Computed values

| Compound | Symmetry | Functional | Remark | Result | experiment |
|---|---|---|---|---|---|
| molybdite (molybdic oxide) | - | r2SCAN+U | - | theoretical direct gap Eg^dir 3.30 eV | MoO3 (orthorhombic alpha-MoO3, Pnma): smallest direct gap = 3.2 eV (nanostructure, diffuse reflectance spectroscopy) |
| RbNbBr8 | I-4m2 | HSEsol | - | theoretical direct gap Eg^dir 2.53 eV; density 2.81 g/cm³; E_hull (compound itself excluded from the hull) 82 meV per atom | - |
| CaFe2O4-type strontium indium oxide | - | r2SCANh | - | theoretical direct gap Eg^dir 3.50 eV; density 6.87 g/cm³; E_hull (compound itself excluded from the hull) -64 meV per atom | band gap = 3.6 eV (tunnel structure) |
| Li3NbS4 | Pmn21 | HSE06 | - | theoretical direct gap Eg^dir 2.34 eV | - |
| BaSe3 (barium triselenide) | P-421m | r2SCAN+rVV10 | - | theoretical direct gap Eg^dir 1.39 eV | smallest direct gap = 1.7 eV (powder, optical absorption edge) |
| CdNi4Mn7F24 | P312 | HSE06 | - | theoretical direct gap Eg^dir 4.25 eV; density 4.38 g/cm³ | - |
| LuSBr | Pmmn | HSE06 | - | theoretical direct gap Eg^dir 3.80 eV | - |
| Ag2TeS3 | P63cm | HSE06 | - | theoretical direct gap Eg^dir 1.90 eV | - |
| spinel HgAl2S4 | - | r2SCAN+rVV10 | - | theoretical direct gap Eg^dir 1.77 eV | - |
| Tl3BaBr5 | P212121 | HSE06 | - | theoretical direct gap Eg^dir 4.18 eV | - |
| NaNiGaF6 | R3 | r2SCAN+U | - | theoretical direct gap Eg^dir 5.15 eV | - |
| Na2HgF4 | Cmmm | HSE06 | - | theoretical direct gap Eg^dir 4.27 eV; density 4.77 g/cm³; E_hull (compound itself excluded from the hull) 51 meV per atom | - |
| NaCu2O2 | Pnma | HSE06 | - | theoretical direct gap Eg^dir 2.77 eV | - |
| RbNa3O2 | P4/nmm | HSE06 | - | theoretical direct gap Eg^dir 3.34 eV | - |
| CuInSiTe4 | I-4 | HSE06 | - | theoretical direct gap Eg^dir 1.90 eV | - |
| CsKHfO3 | Cmcm | HSE06 | - | theoretical direct gap Eg^dir 5.16 eV | - |
| NiSnO2(OH)2 | Pc | HSE06 | - | theoretical direct gap Eg^dir 3.73 eV | - |
| CsLiZn3Se4 | R3m | HSE06 | - | theoretical direct gap Eg^dir 2.19 eV | - |
| Rb2NaPrAs2 | P-4m2 | HSE06 | 4f levels left out | theoretical direct gap Eg^dir 1.88 eV | - |
| K2Sm3H3S4 | P-3m1 | HSE06 | 4f levels left out | theoretical direct gap Eg^dir 2.73 eV | - |
| BaAlBO4 | P31c | r²SCAN | - | theoretical direct gap Eg^dir 5.04 eV | - |
| CsScBr4 | I41/a | PBE | - | theoretical direct gap Eg^dir 3.82 eV | - |
| MnMoO4 (manganese(II) molybdate) | F-43m | HSE06 | - | theoretical direct gap Eg^dir 4.26 eV | - |
| ZnTiTa2O8 | P2 | r2SCANh | - | theoretical direct gap Eg^dir 4.19 eV; density 7.64 g/cm³; E_hull (compound itself excluded from the hull) 10 meV per atom | - |